DFT results

Ga2SeS (space group Pmn2_1, no. 31); PBE; formation energy -0.5 eV/atom
Ca2CdSnCl8 (space group P4mm); mBJ; calculated band gap 3.5 eV
Hf3SnS8 (space group P-3m1); rVV10; volume 23 Å³/atom
NaAgH2S2 (space group Pccm, no. 49); PET-OMat-S (machine-learned potential); lowest optical phonon at the zone centre (negative if imaginary) -26.27 cm⁻¹
Hg5STe4 (space group R3m); Stillinger-Weber (force field); shear modulus (Hill average) 15.48 GPa; Young's modulus (Hill average) 41.79 GPa; elastic constant C11 69.24 GPa; elastic constant C12 36.71 GPa; elastic constant C13 33.43 GPa; elastic constant C33 71.71 GPa
ZrSiC2 (space group P3m1, no. 156), P3m1 configuration, 38% heteroatomic pairs; HSE06; calculated band gap 0.8 eV
MnFe2Co4Ni5 (space group Pmmm); PBEsol; formation energy 0.0 eV/atom
Bi2GaSbTe6, sheet, on the lattice of Bi2InSbTe6; HSE03; calculated band gap 0.9 eV
SnGe2O6 (space group C2/c, no. 15), +1% biaxial strain in (001), no Poisson relaxation; rigid-ion Morse (force field); lowest optical phonon at the zone centre (negative if imaginary) 107.6 cm⁻¹
Zn8S5Se3 (space group P3m1, no. 156), uniaxial ε_[1-100] = +2%, ε_⊥ = 0; PBEsol; hole mass (harmonic mean over directions) 0.388 m_e; energy relative to the unstrained cell 2.629 meV/atom; uniaxial stress, positive in tension 2.284 GPa
SiSn (space group P3m1, no. 156); LDA; density 4.646 g/cm³; mean distance to the nearest neighbour 2.502 Å; lattice constant a 4.178 Å; lattice constant c 10.41 Å; mean distance from the Sn site to its 4 nearest neighbours 2.671 Å
4H-carborundum, ε_biax = +1% in the (0001) plane; Tersoff (force field) (remark: without LO-TO splitting); highest zone-center phonon frequency 981 cm-1; vs experimental value: unstrained SiC (3-layer polytype, F-43m): highest zone-centre phonon = 795 cm⁻¹ (Raman)